We ran r2SCAN on monoclinic RuZnLaSrO6 [P21, no. 4] and found that its G is 62 GPa and its modulus of elasticity is 165 GPa.
When tetragonal Au4LaBa3 [P4/mmm, no. 123] is calculated with the Boltzmann equation for a metal (on r²SCAN's electron-phonon coupling, with PBEsol's spin-orbit correction), the conduction-electron mean free path at 300 K calculated with r2SCAN plus any correction for spin-orbit interaction is 4.1 nm, the phonon contribution to the electrical resistivity at 300 K is 44.13 μΩ·cm, the r2SCAN square-wire resistivity ρ (w = 8 nm, T = 300 K, any SOC correction included) is 54.1 μΩ·cm, the Drude momentum relaxation time of electrons at 300 K in r2SCAN, with any spin-orbit coupling correction included is 7.7 fs, the resistivity along the most resistive direction divided by that along the least resistive (r²SCAN, any spin-orbit correction included) is 1.09 and the phonon-limited resistivity at 300 K along the most conductive direction (r2SCAN, with any spin-orbit correction) is 42.89 μΩ·cm.
We ran G0W0@r²SCAN, with spin-orbit coupling where it matters, averaged at 300 K, over all directions on orthorhombic AuNa2As [Cmcm, no. 63] (start: r²SCAN, carriers: holes) and found that its direction-averaged hole mass from G0W0 is 0.33 m_0.
When tetragonal Bi2OS2 [P4/nmm, no. 129] is calculated with G0W0@r²SCAN (with r²SCAN's spin-orbit coupling added), the calculated Eg^dir (G0W0+SOC) is 0.77 eV and the calculated minimum direct gap minus fundamental gap from G0W0 with spin-orbit coupling is 0.00 eV.
We ran r2SCAN on triclinic HfCa4N4 [P-1, no. 2] and found that its a-axis lattice thermal conductivity at 300 K (r2SCAN, phonon BTE) is 7.24 W/(m K), its phonon thermal conductivity along b at 300 K from r²SCAN Boltzmann transport calculations is 6.97 W/(m K), its κL,c(300 K) from DFT (r2SCAN) + phonon BTE is 6.04 W/(m K), its phonon mean free path at 50% cumulative lattice thermal conductivity at 300 K (BTE, r2SCAN) is 58.0 nm, its average lattice thermal conductivity κL at 300 K without isotope scattering (Boltzmann transport equation, r2SCAN) is 6.89 W/(m K) and its r2SCAN BTE 4ph share of heat-carrying phonon scattering at T = 300 K is 2.8 %.
We ran an independent-particle absorption spectrum (r²SCAN, shifted to HSE06's gap) on Ga8GeO14 [Pmc21] and found that its calculated energy of the absorption threshold above the fundamental gap is 0.49 eV, its 589 nm birefringence is 0.022 and its optical constant n at 589 nm is 1.78.
We ran HSE06, of the electrons alone, at long wavelengths on orthorhombic AlScMgO4 [Imma, no. 74] and found that its n_max − n_min is 0.067 and its refr. index is 1.795. In the lab, AlScMgO4 (YbFe2O4 type, R-3m) shows a refractive index of 1.7726 (single crystal, at 589 nm, along c, variable angle spectroscopic ellipsometry).
We ran r2SCAN on tetragonal In8CoY2 [P4/mmm, no. 123] (remark: the magnetic order is undecided) and found that its magnetization M is 0.0 μB/atom.
We ran r²SCAN+rVV10 on the (11-21) surface plane of HP-bismuth oxide and found that its surface energy γ is 0.7 J/m2.
When rhombohedral Ir3TmGe7 [R-3c, no. 167] is calculated with r2SCAN, the cell volume per atom is 17 Å3/atom.
When AlB2-type TaB2 [P6/mmm] is calculated with revTPSS, the volumetric mass density is 12.43 g/cm^3 and the DOS at EF is 0.32 per eV per atom. Experiment gives it a density of 12620 kg/m³ (hexagonal).
When the (01-1) surface plane of triclinic SrMgMnP2O8 [P-1, no. 2] is calculated with r²SCAN+U, the valence band maximum below the vacuum level is 6.2 eV.
We ran r²SCAN, at 300 K with vibrations on orthorhombic AlZr4C2 [Cmcm, no. 63] and found that its phonon-corrected volume V at 300 K from the r2SCAN meta-GGA is 16.88 Å3/atom.
When rhombohedral Cu17Ca2 [R-3m, no. 166] is calculated with r2SCAN, the highest Γ-point phonon frequency without LO–TO splitting is 287 cm^-1, the min. optical phonon freq. is 69 cm^-1 and the frequency of Ca vibrating in phase with its periodic images is 174.6 cm^-1.
When orthorhombic Na2SiS3 [Cmc21, no. 36] is calculated with r²SCAN+rVV10, the G is 12 GPa and the modulus of elasticity is 33 GPa.
We ran HSE06 on orthorhombic Cu2BaSiS4 [I222, no. 23] and found that its ω_max(Γ) in HSE06 without LO-TO splitting is 514 cm^-1, its HSE06 Raman efficiency of the most intense line between 150 and 450 cm⁻¹ is 437.6 10⁻⁹ per cm and steradian, its total Raman scattering efficiency in the 150–450 cm⁻¹ range (HSE06, LO modes excluded) is 861.6 10⁻⁹ per cm and steradian, its fraction of the full spectrum's integrated Raman intensity due to the strongest line from 150 to 450 cm⁻¹, calculated with HSE06 is 39 % and its position of the strongest Raman peak between 150 and 450 cm⁻¹ (HSE06) is 388 cm^-1.
We ran HSE06 on triclinic Ta2Bi4O11 [P-1, no. 2] and found that its optical dielectric constant is 5.20, its lowest zone-center optical phonon frequency is 43 cm^-1 and its highest zone-centre phonon wavenumber with the longitudinal-optical (LO) correction is 917 cm^-1.
We ran Boltzmann equation in the hybrid HSE06 on tetragonal PdSO4 (palladium sulfate) [P42/m, no. 84] and found that its fractional contribution of the wave-like channel to κph at T = 300 K (BTE, HSE06 force constants) is 1.29 %, its max-to-min anisotropy ratio of the phonon thermal conductivity at 300 K from HSE06 BTE calculations is 1.02, its min. principal κL (300 K, BTE, HSE06) is 13.62 W/(m K), its mode-averaged phonon linewidth normalized by frequency at 300 K with the HSE06 hybrid functional is 1.1 % and its Tr(κph)/3 at 300 K at the HSE06 level is 13.78 W/(m K).
When tetragonal SnGaAgSe4 [I-4, no. 82] is calculated with r²SCAN+rVV10, the cell volume per atom is 27 Å3/atom.
When Ca4CdTl3 [I4/mmm] is calculated with r2SCAN, the cell volume per atom is 28 Å3/atom.
We ran HSE06 on hexagonal LaSeF (lanthanum fluoride selenide) [P63/mmc, no. 194] and found that its calculated minimum direct energy gap is 2.62 eV. In experiments on it, the band gap is 2.81 eV (powder, diffuse reflectance).
We ran r2SCAN on HfNb2C3 [P-3m1] and found that its cell volume per atom is 12 Å3/atom.
We ran Meep, on r²SCAN+rVV10 with the gap of HSE06 on monoclinic Re2Hg5O10 [P21/c, no. 14] and found that its efficiency of one zone of a flat lens at a wavelength of 633 nm is 50.7 %.
When tetragonal Y4Se3S [I4/mmm, no. 139] is calculated with r2SCAN, the bulk modulus B is 87 GPa.
We ran HSE06 on AgCuHgGeS4 [I-4] and found that its calculated Eg is 1.4 eV.
We ran revTPSS on tetragonal Ni2KSe2 [I4/mmm, no. 139] (remark: the magnetic order is undecided) and found that its maximum local moment m_max is 0.76 μ_B, its saturation magnetic polarisation Js is 0.22 T, its magnitude of the spin polarization at the Fermi level is 15 % and its E(lowest non-FM order) − E(FM) is 5 meV per magnetic atom.
When orthorhombic Hf3Si [Cmcm, no. 63] is calculated with r2SCAN, the cell volume per atom is 20 Å3/atom.
When tetragonal Zn2CdMg2Se5 [I-4m2, no. 119] is calculated with HSE06, the calculated Eg is 2.6 eV.
We ran r²SCAN+U+rVV10 on the (101) surface plane of perovskite calcium manganite [Pnma, no. 62] (remark: may be polar) and found that its surface energy γ is 1.7 J/m2.
We ran r2SCAN on tetragonal ZrCa2F8 [I-42m, no. 121] and found that its magnetization M is 0.0 μB/atom.
We ran r²SCAN+rVV10 on hexagonal Ca3BO3P [P63/mmc, no. 194] and found that its bulk modulus B is 74 GPa.
When LaOBr [P4/nmm] is calculated with rev-vdW-DF2, the volumetric mass density is 6.13 g/cm^3 and the energy relative to the most stable decomposition products is -167 meV/atom. In experiments on it, the density is 6.11 g/cm³ (PbFCl type, X-ray density from lattice constants, X-ray diffraction).